## monoclinic Ba1 Ca1 Cs2 Se4 Zn1 (Cm)
r2SCAN meta-GGA results
volume: 36.6 Å³ per atom

## ThSi2-type yttrium disilicide, -1.5% axial strain in the [100] direction
r²SCAN+D3(BJ)-ATM+SOC results
volume: 18.9 Å³ per atom
lab value: unstrained YSi2 (P6/mmm): volume = 17.71 Å³/atom (diffraction)

## rhombohedral strontium bismuth gallium oxide SrBi2Ga2O7 (R32), same cell size and shape as SrBi2Al2O7
r2SCAN meta-GGA results
remark: without LO-TO splitting
highest zone-center phonon frequency: 852 cm⁻¹

## Hf3NbC4 (Cmmm)
DFT (PBEsol) results
formation energy: -0.93 eV per atom

## tetragonal Mg3Y2Sc intermetallic (P4/mmm)
HSE06 hybrid DFT results
remark: doubtful: it includes the strain energy of another functional's geometry
formation energy: -0.11 eV per atom

## TiTa4 (R-3m), -3.6% biaxial strain in the (0001) plane, other dimensions held
DFT (PBEsol) results
lowest optical phonon at the zone centre (negative if imaginary): 109.9 cm⁻¹

## NbO (Pm-3m), +1% uniaxial strain along [111], other dimensions held
r2SCAN meta-GGA results
resistivity from phonons at 300 K (in the basal plane): 19.32 μΩ cm
resistivity from phonons at 300 K (along c): 19.69 μΩ cm
electron-phonon coupling constant λ: 0.532
electrons' mean free path at 300 K: 7.854 nm
lab value: unstrained NbO (Pm-3m): resistivity = 21 μΩ cm (295 K), resistivity = 20 μΩ cm (300 K, approximate, NbOx with x 0.98 to 1.02)

## rock-salt MgSe (Fm-3m), +3.6% uniaxial strain along [001]
r2SCAN meta-GGA results
lowest optical phonon at the zone centre (negative if imaginary): 102.3 cm⁻¹
mean electronic relative permittivity: 5.755
long-wavelength refractive index (mean over directions): 2.399
birefringence (extraordinary less ordinary index): 0.024
lab value: unstrained MgSe (rock salt, Fm-3m): refractive index = 2.44 (at 589 nm); unstrained MgSe (rock-salt, Fm-3m): electronic permittivity = 5.95

## CdZn3SeTe3 (R3m)
PET-OMAD-S (machine-learned potential) results
elastic constant C44: 17.65 GPa
Poisson's ratio (Hill average): 0.315
longitudinal speed of sound in a polycrystal: 3.671 km/s
transverse speed of sound in a polycrystal: 1.907 km/s
elastic Debye temperature: 209.2 K

## orthorhombic B2 Cl1 F1 Se2 (Amm2)
DFT (PBEsol) results
remark: doubtful
mean electron effective mass: 0.76 electron masses

## tetragonal iron aluminum silicide Fe5Al4Si (P4/mmm)
vdW-DF-cx results
density of states within about 0.2 eV of the Fermi level: 1.014 states/eV per atom
spin polarisation near the Fermi level: -55.58 %
largest spin moment on one atom: 0.729 μB

## Ni2Ga2Al (P-3m1), +1% biaxial strain in the (0001) plane, other dimensions held
r2SCAN meta-GGA results
mean distance to the nearest neighbour: 2.415 Å
shortest distance from Ga to its first shell of neighbours: 2.409 Å
longest distance from Ga to its first shell of neighbours: 2.908 Å

## trigonal IrCu4Al3 intermetallic (P3m1)
MACE-MPA-0 (machine-learned potential) results
remark: without LO-TO splitting
highest zone-center phonon frequency: 316 cm⁻¹

## rhombohedral In3 O7 P1 (R3m)
PET-OMat-S (machine-learned potential) results
remark: without LO-TO splitting
highest zone-center phonon frequency: 1001 cm⁻¹

## RbZnAs (P63/mmc)
DFT-LDA results
volume: 26.4 Å³ per atom

## hexagonal rhenium nitride Re3N (P-6m2)
PBEsol+SOC results
density of states within about 0.2 eV of the Fermi level: 0.441 states/eV per atom

## Zr2TiAu (P4/mmm)
r2SCAN meta-GGA results
remark: without LO-TO splitting
highest zone-center phonon frequency: 239 cm⁻¹

## tetragonal silver thallium telluride AgTlTe (P4/nmm)
DFT (PBEsol) results
volume: 27.9 Å³ per atom
lab value: AgTlTe (Pnma): volume = 27.63 Å³/atom (diffraction)

## tetragonal ZrIr2Li intermetallic (P4/mmm)
HSE06 hybrid DFT results
density of states within about 0.2 eV of the Fermi level: 0.426 states/eV per atom
shear modulus (Hill average): 64.50 GPa
Young's modulus (Hill average): 173.3 GPa
elastic constant C11: 254.8 GPa
elastic constant C12: 117.1 GPa
elastic constant C13: 175.4 GPa

## tetragonal Ti3PdAg2 intermetallic (P4/mmm)
DFT (PBEsol) results
density of states within about 0.2 eV of the Fermi level: 1.272 states/eV per atom
spin polarisation near the Fermi level: -3.41 %
largest spin moment on one atom: 0.241 μB
Drude plasma energy (mean over directions): 5.288 eV
Drude plasma energy (in the basal plane): 5.516 eV
Drude plasma energy (along c): 4.801 eV

## rhombohedral Zr3V3Au2 intermetallic (R32)
PET-OMat-S (machine-learned potential) results
bulk modulus: 123 GPa

## tetragonal RuRh3Al4 intermetallic (P4/mmm)
r2SCAN meta-GGA results
resistivity at 300 K: 4.5 μΩ cm

## MgCuInSn (P3m1)
HSE06 hybrid DFT results
remark: without LO-TO splitting
highest zone-center phonon frequency: 215 cm⁻¹

## tetragonal Ge1 Si3 (P-4m2), +2.4% axial strain in the [100] direction
HSE06 hybrid DFT results
calculated smallest direct gap: 0.904 eV